Q: What does optB86b-vdW give for ZrHfN2 (space group #187) (+1% uniaxial strain along [1-100])?
A: The computed Eg is 0.00 eV.

Q: What does r2SCAN+rVV10 give for WSSe (space group #156)?
A: The computed Eg is 0.43 eV.
When WSSe (P3m1) is measured, the optical gap is 1.9 eV (film, 1 layer, 0 K, photoluminescence).

Q: What does GLLB-SC give for BiSbSeTe2 (space group #160) (-2.4% uniaxial strain along [0001])?
A: The computed Eg is 0.22 eV.

Q: What does r2SCAN+rVV10 give for NiPtRu2 (space group #123) (+1.2% uniaxial strain along [100])?
A: The computed Eg is 0.00 eV.

Task: estimate the GGA-PBEsol result for SnSi4C2Ge3 (space group #8) (+2% uniaxial strain along [001], other dimensions held).
Answer: computed Eg 0.00 eV

Task: estimate the LDA result for MoTiSe2Te2 (space group #6) (at 0.5 GPa).
Answer: computed Eg 0.00 eV

Task: estimate the HSE06@PBE result for high-temperature Ru2Ge3 (+0.75% biaxial strain in the (001) plane).
Answer: computed Eg 0.75 eV
In the lab, unstrained Ru2Ge3 (high-temperature, P-4c2) shows a band gap of 0.34 eV (thermal gap).

Q: What does GW (G₀W₀@PBE) give for epsilon-GaSe?
A: The computed Eg is 1.61 eV.
Experiment gives it a band gap of 2.1 eV (layered bulk, photoluminescence).

Task: estimate the PBE0 result for MgNaAs (space group #129).
Answer: computed Eg 2.44 eV

Q: What does GW (G₀W₀@PBE) give for half-Heusler NiTiSi (-2.4% biaxial strain in the (110) plane)?
A: The computed Eg is 0.99 eV.

Q: What does GW (G₀W₀@PBE) give for WMoS2Se2 (space group #187) (+0.75% biaxial strain in the (0001) plane) (remark: doubtful)?
A: The computed Eg is 1.54 eV.
In the lab, WMoS2Se2 (alloy, P63/mmc) shows an optical gap of 1.74 eV (nanostructure, UV-Vis absorbance).

Task: estimate the GGA-PBEsol result for Cd2SSe (space group #24) (-1% biaxial strain in the (001) plane).
Answer: computed Eg 0.71 eV

Q: What does r²SCAN give for 4H-Ge (space group P63/mmc)?
A: The computed Eg is 0.28 eV.

Q: What does B3LYP give for Al3As2Sb (space group #156)?
A: The computed Eg is 1.96 eV.

Q: What does HSE06@PBE give for anhydrite II (CaSO4)?
A: The computed Eg is 8.11 eV.

Q: What does HSE06 give for SnBaSc2O6 (space group #146)?
A: The computed Eg is 4.38 eV.